Cu2HgGeSe3S [Cm] by hybrid DFT (HSE06) -> calculated band gap 0.68 eV
TlBiS₂ (thallium bismuth sulfide) [Fd3̄m, no. 227] by DFT (r2SCAN) -> calculated band gap 0.38 eV; vs measured: TlBiS2 (R-3m): band gap 0.4 eV
PtSrO₃ [Pnma, no. 62] by hybrid DFT (HSE06) -> calculated band gap 1.73 eV
SiS (silicon monosulfide) [P2₁/c, no. 14] by HSE06+D3 -> calculated band gap 0.91 eV
Mo₃Si₅ [P4/mmm, no. 123] by DFT (r2SCAN) -> calculated band gap 0.00 eV
ZnV₂O₆ (zinc metavanadate) [C2/m, no. 12] by DD-RSH-CAM with spin-orbit coupling -> calculated band gap 5.65 eV; vs measured: band gap 2.09 eV (powder, diffuse reflectance)
Rb2SiO3 [Cmcm] by hybrid DFT (HSE06) -> calculated band gap 5.18 eV
Ti₄Pb₆Cs₆Si₂O₂₁ [P3̄1m, no. 162] by DD-r²SCANH with spin-orbit coupling -> calculated band gap 5.41 eV